* Ga$_{2}$SeS (Pm), 2D form, 2L: r2SCAN+D3(BJ) electron affinity 3.67 eV
* PtZrSe$_{2}$Te$_{2}$ (P$\bar{3}$m1), neutral tellurium-site vacancy (V$_\text{Te}$), 24-atom supercell, elemental reference states: mBEEF (remark: doubtful: it includes the strain energy of another functional's geometry) formation energy 1.36 eV
* NbLaO$_{4}$(010) slab (Cmc2$_{1}$), film thickness 14.6 Å: DFT-r2SCAN electron affinity 3.19 eV
* CuAu$_{2}$(10$\bar{1}$0) slab (P$\bar{6}$2m), film thickness 6.5 Å: vdW-DF-C09 work function 5.02 eV
* Cd$_{2}$Sm, (10$\bar{1}$0)-oriented slab, ~9 Å thick, outermost Cd replaced by Li: PBEsol+U+SOC work function 3.33 eV
* CdI$_{2}$ (P$\bar{3}$m1), indium incorporated on the cadmium sublattice (In$_\text{Cd}$) (site 3 of 3), substituted fraction x = 1/12: MS-B86bl calculated widest gap near the Fermi level 1.306 eV, calculated gap between filled and empty levels 0.140 eV [experiment: CdI2 (4-layer polytype, P-3m1): band gap 3.1 eV (film, 150 nm, 295 K, optical absorption)]
* Ni$_{5}$Pt$_{4}$(100) slab (I4/mmm), film thickness 15.6 Å: DFT-HSE06 calculated band gap 0.00 eV
* Zr$_{2}$La$_{2}$O$_{7}$ pyrochlore, hydrogen incorporated on the oxygen sublattice (H$_\text{O}$) (next to 4 La), substituted fraction x = 1/28: DFT-r2SCAN net spin moment of the cell 1 μB, largest spin moment on one atom 0.066 μB
* Sn$_{3}$ZrSSe$_{7}$ (P1), chlorine incorporated on the selenium sublattice (Cl$_\text{Se}$) (site 1 of 7), substituted fraction x = 1/14: HSE06+D3(BJ) (remark: doubtful: it includes the strain energy of another functional's geometry) substitution energy -1.30 eV
* Ni$_{3}$RhFe$_{4}$ (Pmma), neutral antisite rhodium on the nickel sublattice (Rh$_\text{Ni}$) (site 3 of 3), supercell of 32 atoms: DFT-r2SCAN (remark: doubtful: the cells may differ in a second way, such as a distortion that only some of them made, so their differences needn't come from the stated change) density of states within about 0.4 eV of the Fermi level 0.594 states/eV per atom, spin polarisation near the Fermi level -51.99 %, net spin moment of the cell 60.07 μB
* Y$_{4}$LaP$_{5}$(010) slab (Immm), film thickness 11.4 Å: DFT-PBEsol density of states within about 0.2 eV of the Fermi level 0.078 states/eV per atom
* CsCl-type AlNi, iridium incorporated on the aluminum sublattice (Ir$_\text{Al}$), substituted fraction x = 1/16: DFT-PBEsol substitution energy 1.22 eV
* Au2Cu13 (P-1): DFT-PBEsol density of states within about 0.4 eV of the Fermi level 0.296 states/eV per atom
* Pd$_{2}$PtNi$_{7}$Ru$_{2}$ (I4mm): DFT-PBEsol bulk modulus 243 GPa
* ZrCaP$_{2}$(11$\bar{2}$0) slab (R3m), film thickness 9.4 Å: DFT-PBEsol work function 3.95 eV
* PbO$_{2}$ (Pnma), iridium incorporated on the lead sublattice (Ir$_\text{Pb}$), substituted fraction x = 1/8: DFT-r2SCAN (remark: doubtful) lattice constant a 8.188 Å